First-principles data

formula; symmetry; functional; result; experimental value
Zr₂Al₄C₅; R3̄m; DFT (r2SCAN); volume per atom 12.0 Å³ per atom; Zr2Al4C5 (R3m): volume 11.86 Å³/atom (diffraction)
rock-salt manganese(II) oxide; Fm3̄m; r2SCAN+U; heat of formation -1.97 eV atom⁻¹; formation enthalpy -385 kJ/mol (298 K)